* Li3Ni2O6Sb (C2/m): LDA+U largest local spin magnetic moment μ_spin 1.668 μ_B; vs measured: ordered moment = 1.62 μB (for Ni, at a low temperature, by neutron diffraction, on a powder)